DFT results

Compound & Symmetry & Case & experimental value & Theory & Result \\
\hline
tetragonal Hg$_{3}$SSe$_{2}$ & I$\bar{4}$m2 & on the lattice of Cd3SSe2 & - & DFT (LDA) & lowest optical phonon at the zone centre (negative if imaginary) 16.58 cm⁻¹ \\
trigonal HgZn$_{5}$S$_{5}$Se & P3m1 & - & - & Stillinger-Weber (force field) & lowest optical phonon at the zone centre (negative if imaginary) 37.40 cm⁻¹ \\
zinc-blende BP & F-43m & -3% biaxial strain in the (110) plane & unstrained BP (F-43m): thermal conductivity 490 W/(m K) (295 K, time-domain thermoreflectance) & DFT-PBEsol & lowest optical phonon at the zone centre (negative if imaginary) 833.9 cm⁻¹; mean lattice thermal conductivity at 300 K 639.0 W/(m K); mean lattice thermal conductivity at 300 K with a single isotope of each element 738.3 W/(m K) \\
hexagonal Ni$_{3}$InSn$_{2}$ & P6/mmm & -3% biaxial strain in the (0001) plane & - & SG4 & lowest optical phonon at the zone centre (negative if imaginary) 75.04 cm⁻¹ \\
Sc3ZnAl3Si2 & P-62m & - & - & DFT-PBEsol & lowest optical phonon at the zone centre (negative if imaginary) 147.4 cm⁻¹; resistivity from phonons at 300 K (in the basal plane) 35.67 μΩ cm; resistivity from phonons at 300 K (along c) 55.61 μΩ cm; electron-phonon coupling constant λ 0.454; electrons' mean free path at 300 K 4.538 nm \\
tetragonal GaAl$_{3}$Bi$_{4}$ & P$\bar{4}$m2 & - & - & DFT-PBEsol & lowest optical phonon at the zone centre (negative if imaginary) 33.29 cm⁻¹; mean lattice thermal conductivity at 300 K 12.51 W/(m K); lattice thermal conductivity across the c axis at 300 K 12.70 W/(m K); lattice thermal conductivity along the c axis at 300 K 12.15 W/(m K); mean lattice thermal conductivity at 300 K with a single isotope of each element 12.54 W/(m K) \\
tetragonal Sr$_{2}$ScO$_{3}$H & I4mm & - & - & MACE-MPA-0 (machine-learned potential) & lowest optical phonon at the zone centre (negative if imaginary) 47.35 cm⁻¹ \\
tetragonal Zn$_{2}$LaSi$_{2}$ & P4/mmm & - & - & WC & lowest optical phonon at the zone centre (negative if imaginary) 74.52 cm⁻¹ \\
rhombohedral CdMg$_{3}$SeTe$_{3}$ & R3m & at 2 GPa & - & DFT-r2SCAN & lowest optical phonon at the zone centre (negative if imaginary) 26.80 cm⁻¹; mean electronic relative permittivity 5.330; long-wavelength refractive index (mean over directions) 2.309 \\
orthorhombic TiAu$_{5}$ & Cmmm & - & - & DFT-r2SCAN & lowest optical phonon at the zone centre (negative if imaginary) 50.65 cm⁻¹ \\
monoclinic K$_{2}$ThCu$_{2}$S$_{4}$ & C2/m & - & - & DFT-r2SCAN & lowest optical phonon at the zone centre (negative if imaginary) 73.20 cm⁻¹ \\
rhombohedral MgSnSbBi & R3m & - & - & PET-OMat-S (machine-learned potential) & lowest optical phonon at the zone centre (negative if imaginary) 19.95 cm⁻¹ \\